First-principles data

r²SCAN+U with 4 eV on Mn gives the (100) surface plane of murdochite-type MnNi$_6$O$_8$ (on: cation, u: Mn 4) an adsorption energy of NH$_3$ at a cation site of -0.96 eV.

r2SCAN predicts that CdMgO$_6$Ti$_2$ [R3] has a modulus of elasticity in shear of 75 GPa and an elastic modulus (E) of 195 GPa.

r²SCAN+rVV10 gives As$_3$SbTe$_6$ [Cm] a dominant facet family's share of the equilibrium crystal shape (ECS) area of 27 %.

a fit to the RPA's screening (on r²SCAN's bands) gives stannite BeCu$_2$S$_4$Sn an inverse screening length of 1.28 Å⁻¹.

r2SCAN gives YSc3Ni4 [P21/m] a mean E$_{vac}$ for a set of vacancies of 1.17 eV.

r²SCANh predicts that IrSeSn [P2$_1$/c] has a calculated lowest direct bandgap of 1.47 eV, a calculated E$_g$ (with SOC) of 0.99 eV, a calculated density of 10.72 g/cc and a formation energy ΔE$_{cp}$ relative to the most competing phases of 2 meV/atom.

r2SCAN gives the (210) surface plane of Ru$_2$P (diruthenium phosphide) [Pnma] a surface energy σ of 1.84 J/m^2.

r2SCAN gives the (110) surface plane of Al$_4$Fe$_3$Mn [P4/mmm] a work function Φ of 4.50 eV.

r2SCAN gives CuLaSTe [P2$_1$/c] a formation energy from the elements of -1.50 eV atom⁻¹.

r²SCAN+rVV10 predicts that the (10-12) surface plane of BeGeLu [P-6m2] has a surface energy σ of 2.04 J/m^2.

HSE06 gives scheelite-type NaIO4 [I41/a] a cell volume per atom of 14.4 Å3/atom. As measured, NaIO4 (I41/a) has a volume of 14.18 Å³/atom (diffraction).

r²SCAN+rVV10 predicts that the (10-3) surface plane of BiSb$_3$Se$_6$ [P2$_1$/m] has a surface energy σ of 0.25 J/m^2.